DFT results

Experimentally, unstrained Li3N (P6/mmm) has a band gap of 2.2 eV (300 K).
Task: estimate the HSE06 result for α-lithium nitride (+2% biaxial strain parallel to (0001), zero out-of-plane strain).
Answer: calculated bandgap energy 1.9 eV

Task: estimate the GW (G0W0 from PBE) result for hexagonal lithium zinc antimonide.
Answer: calculated bandgap energy 0.8 eV

In the lab, unstrained PbO (tetragonal alpha-PbO, P4/nmm) shows a band gap of 1.9 eV (optical measurement).
Q: What does HSE06@PBE give for α-lead(II) oxide (-1.5% biaxial strain parallel to (001), zero out-of-plane strain)?
A: The calculated bandgap energy is 1.7 eV.

In experiments on GaP (P63mc), the band gap is 2.19 eV (nanostructure, film, 10 K, photoluminescence excitation).
Q: What does GW (G0W0 from PBE) give for wurtzite gallium phosphide (biaxial ε∥ = +0.8%, (10-10) plane)?
A: The calculated bandgap energy is 2.0 eV.

Task: estimate the PBEsol result for TiSeN2S (I-4m2, No. 119).
Answer: calculated bandgap energy 0.0 eV

Task: estimate the PBE+D3 result for Cd3Be3S4Se2 (P3m1).
Answer: calculated bandgap energy 0.9 eV

Q: What does PBEsol give for Bi2Mg2Sr (P-3m1, No. 164)?
A: The calculated bandgap energy is 0.6 eV.

Task: estimate the HSEsol result for FeAlBi2O6 (R3, No. 146) (remark: not the ground state).
Answer: calculated bandgap energy 3.2 eV

Task: estimate the r²SCAN result for VMo3Te2S6 (Pm).
Answer: calculated bandgap energy 0.0 eV

Task: estimate the PBE0@PBE result for MgZnAl4O8 (F-43m).
Answer: calculated bandgap energy 6.9 eV

Task: estimate the HSE06@PBE result for a sheet of GeSb2S4.
Answer: calculated bandgap energy 0.5 eV

Experimentally, TeO3 (VF3-type rhombohedral (phase I, beta-TeO3), R-3c) at ambient pressure has a band gap of 3.25 eV (powder).
Task: estimate the HSE06@PBE result for beta-tellurium trioxide (15 GPa).
Answer: calculated bandgap energy 3.0 eV

Task: estimate the LDA result for InAlO3 (R3c, No. 161).
Answer: calculated bandgap energy 2.4 eV

Q: What does HSE03 give for PtZrSi (F-43m, No. 216) (biaxial ε∥ = -0.5%, (001) plane)?
A: The calculated bandgap energy is 1.6 eV.

Task: estimate the HSEsol result for Sc2CO (P3m1) (on the lattice of Ga2CO).
Answer: calculated bandgap energy 2.0 eV

Q: What does r2SCAN+rVV10 give for In3Ga2P2As3 (R3m) (-0.5% biaxial strain in the (0001) plane)?
A: The calculated bandgap energy is 0.3 eV.